## Ba8SrSb6 [R-3]
r²SCAN + SOC results
r²SCAN energy gap with spin-orbit interaction: 0.43 eV

## BaSrPb₂Br₈ [Pmmm]
r²SCAN + SOC results
r²SCAN energy gap with spin-orbit interaction: 2.60 eV

## carlinite (thallous sulfide)
r²SCAN + SOC results
r²SCAN energy gap with spin-orbit interaction: 1.05 eV
experiment: band gap 1.12 eV (anti-CdI2-type superstructure, optical absorption)

## Ba₄ZnTiTa₂O₁₂ [I4₁/amd]
r²SCAN + SOC results
r²SCAN energy gap with spin-orbit interaction: 2.52 eV

## Tc4Si7 [P-4c2]
r²SCAN + SOC results
r²SCAN energy gap with spin-orbit interaction: 1.18 eV

## C₁₃H₁₁NS₂ [P1̄]
r²SCAN + SOC results
r²SCAN energy gap with spin-orbit interaction: 2.26 eV

## RbBCl₄ [P4̄2₁c]
r²SCAN + SOC results
r²SCAN energy gap with spin-orbit interaction: 6.03 eV

## PbSb₂Te₄ [R3̄m]
r²SCAN + SOC results
r²SCAN energy gap with spin-orbit interaction: 0.00 eV

## C₉H₂₄CoNP₂S [P1̄]
r²SCAN + SOC results
r²SCAN energy gap with spin-orbit interaction: 2.70 eV

## LiAsO₂ (lithium metaarsenite) [P2₁/c]
r²SCAN + SOC results
r²SCAN energy gap with spin-orbit interaction: 4.17 eV

## Ca2BeSi2O7 [P-421m]
r²SCAN + SOC results
r²SCAN energy gap with spin-orbit interaction: 5.80 eV

## C₁₀H₆CrO₅ [P1̄]
r²SCAN + SOC results
r²SCAN energy gap with spin-orbit interaction: 2.52 eV

## C₇H₁₃Cl₂N₃O₂ [P2₁]
r²SCAN + SOC results
r²SCAN energy gap with spin-orbit interaction: 4.64 eV

## Sr5Se7 [P-1]
r²SCAN + SOC results
r²SCAN energy gap with spin-orbit interaction: 1.86 eV

## Ga(HF₂)F₂ [C2/c]
r²SCAN + SOC results
r²SCAN energy gap with spin-orbit interaction: 6.65 eV

## C12H10Cl2CsN2O4 [P-1]
r²SCAN + SOC results
r²SCAN energy gap with spin-orbit interaction: 0.52 eV

## TiIrBi [F4̄3m]
r²SCAN + SOC results
r²SCAN energy gap with spin-orbit interaction: 0.86 eV

## NaLi₃Zn₄F₁₂ [Im3̄]
r²SCAN + SOC results
r²SCAN energy gap with spin-orbit interaction: 4.81 eV

## Ba₂ZnPN [P2₁/m]
r²SCAN + SOC results
r²SCAN energy gap with spin-orbit interaction: 0.95 eV

## Cs₃Sr₂I₂Cl₅ [I4/mmm]
r²SCAN + SOC results
r²SCAN energy gap with spin-orbit interaction: 4.58 eV

## C₁₄H₁₂N₂O₄S [P2₁]
r²SCAN + SOC results
r²SCAN energy gap with spin-orbit interaction: 2.38 eV

## NaPbAuS2 [P2/c]
r²SCAN + SOC results
r²SCAN energy gap with spin-orbit interaction: 0.83 eV

## C7H4N3OTl [P-1]
r²SCAN + SOC results
r²SCAN energy gap with spin-orbit interaction: 1.94 eV

## CaBePF [P4/nmm]
r²SCAN + SOC results
r²SCAN energy gap with spin-orbit interaction: 1.69 eV

## Li₃YBr₆ (lithium yttrium bromide) [C2/c]
r²SCAN + SOC results
r²SCAN energy gap with spin-orbit interaction: 4.42 eV

## Rb₂BiPaO₆ [Fm3̄m]
r²SCAN + SOC results
r²SCAN energy gap with spin-orbit interaction: 1.69 eV

## Na₂In₂Se₃S [C2]
r²SCAN + SOC results
r²SCAN energy gap with spin-orbit interaction: 2.03 eV
experiment: NaInS0.5Se1.5 (alloy, R-3m): band gap 2.48 eV (optical reflectance)

## C₄H₃N₃ [Pc]
r²SCAN + SOC results
r²SCAN energy gap with spin-orbit interaction: 4.55 eV

## C10H16Ag2Br4N4 [P21/c]
r²SCAN + SOC results
r²SCAN energy gap with spin-orbit interaction: 3.17 eV

## CsHgGeSe₃ [C2/m]
r²SCAN + SOC results
r²SCAN energy gap with spin-orbit interaction: 1.60 eV

## NaLaNb₂O₇ [I4̄m2]
r²SCAN + SOC results
r²SCAN energy gap with spin-orbit interaction: 2.07 eV

## Ba₆TeSe₂S₃ [C2/m]
r²SCAN + SOC results
r²SCAN energy gap with spin-orbit interaction: 1.95 eV